At the PBEsol level, triclinic ordered PdSe0.875S0.125 [P1, #1] shows a formation energy from the elements of -0.34 eV per atom.
At the LDA level, CaMgAl [P-62m] (remark: doubtful: it includes the strain energy of another functional's geometry) shows a formation energy from the elements of -0.18 eV per atom.
At the r2SCAN level, Mg2Y2Cu [Ibam] shows a formation energy from the elements of -0.11 eV per atom.
According to PET-OMAD-S (machine-learned potential), tetragonal Au1 Br4 Rb2 [P4/mmm, #123] has a formation energy from the elements of -1.17 eV per atom.
At the PBEsol level, cubic Pd1 Sb1 Ti6 [Pm-3, #200] shows a formation energy from the elements of -0.42 eV per atom.
According to SevenNet-l3i5 (machine-learned potential), rhombohedral Ba1 Cu1 Sr2 [R-3m, #166] has a formation energy from the elements of 0.00 eV per atom.
According to r2SCAN+SOC, hexagonal C1 Mo2 Ta1 [P6_3/mmc, #194] has a formation energy from the elements of -0.05 eV per atom.
At the LDA level, monoclinic Ge3 Pb1 S1 Se3 [Cm, #8] shows a formation energy from the elements of -0.30 eV per atom.
At the PET-OMat-S (machine-learned potential) level, monoclinic Ag1 Au5 Mn2 Pd3 [Cm, #8] shows a formation energy from the elements of -0.18 eV per atom.
At the MACE-MPA-0 (machine-learned potential) level, Cs3RbTeSSe4 [Cm] shows a formation energy from the elements of -0.83 eV per atom.
At the LDA level, trigonal Ag1 F6 Ru1 [P-31c, #163] (remark: doubtful: it includes the strain energy of another functional's geometry) shows a formation energy from the elements of -1.80 eV per atom.
At the HSE06 level, CaMgAu2 [P4/mmm] (remark: doubtful: it includes the strain energy of another functional's geometry) shows a formation energy from the elements of -0.64 eV per atom.
At the r2SCAN level, orthorhombic Bi8 Eu3 Mg4 Sr1 [Amm2, #38] shows a formation energy from the elements of -0.72 eV per atom.
According to PBEsol, monoclinic Cd6 S4 Se1 Te1 [C2, #5] has a formation energy from the elements of -0.45 eV per atom.
According to r2SCAN, rhombohedral Al4 C6 Hf1 Zr2 [R-3m, #166] has a formation energy from the elements of -0.65 eV per atom.
According to r2SCAN+rVV10, tetragonal Nb3 Te2 [I4/mmm, #139] (remark: doubtful: it includes the strain energy of another functional's geometry) has a formation energy from the elements of -0.41 eV per atom.
At the AM05 level, cubic Fe4 Pd1 Pt1 [F-43m, #216] (remark: doubtful: it includes the strain energy of another functional's geometry) shows a formation energy from the elements of -0.04 eV per atom.
According to MACE-MPA-0 (machine-learned potential), trigonal Ge1 O6 Sr1 Te1 [P312, #149] has a formation energy from the elements of -1.99 eV per atom.
According to r2SCAN+rVV10, tetragonal Ga5 Ni4 Ru1 [P4/mmm, #123] has a formation energy from the elements of -0.38 eV per atom.
At the MACE-MPA-0 (machine-learned potential) level, cubic Ir2 Ti1 [Fd-3m, #227] shows a formation energy from the elements of -0.40 eV per atom.
At the BEEF-vdW level, orthorhombic In2 N4 S1 Se1 Ti8 [Imm2, #44] (remark: doubtful: it includes the strain energy of another functional's geometry) shows a formation energy from the elements of -1.21 eV per atom.
According to r2SCAN, rhombohedral ordered SrMg0.5Zn0.5 [R3m, #160] has a formation energy from the elements of -0.06 eV per atom.
At the PBEsol level, orthorhombic Cu2 S3 Sn1 [Fdd2, #43] shows a formation energy from the elements of -0.37 eV per atom. Measurements on Cu2 S3 Sn1 (Cc) find a formation enthalpy of -264 kJ/mol, or -0.456 eV per atom (from its formation enthalpy from sulphides).
According to r2SCAN, monoclinic Al5 Co2 Rh2 Ru1 [Cm, #8] has a formation energy from the elements of -0.85 eV per atom.
According to HSE06, Ga7N3SbAs3 [R3] has a formation energy from the elements of -0.23 eV per atom.
According to PBEsol, orthorhombic In1 La1 Zn2 [Pmma, #51] has a formation energy from the elements of -0.39 eV per atom.
According to PBEsol, Ir2SnPb7 [Cm] has a formation energy from the elements of 0.01 eV per atom.
At the HSE06 level, tetragonal Rh2CoSb (remark: doubtful: it includes the strain energy of another functional's geometry) shows a formation energy from the elements of -0.60 eV per atom.
According to PET-OMat-S+D3(BJ) (machine-learned potential), monoclinic Al3 Mg2 Sb3 Te3 Zn1 [Cm, #8] has a formation energy from the elements of -0.33 eV per atom.
At the r2SCAN level, tetragonal Al5 Co4 V1 [P4/mmm, #123] shows a formation energy from the elements of -0.48 eV per atom.
According to AM05, monoclinic As2 La2 S1 Sc4 [Cm, #8] (remark: doubtful: it includes the strain energy of another functional's geometry) has a formation energy from the elements of -1.02 eV per atom.
According to PET-OMat-S+D3(BJ) (machine-learned potential), trigonal Hg1 Mg1 Te4 Zn2 [P3m1, #156] has a formation energy from the elements of -0.39 eV per atom.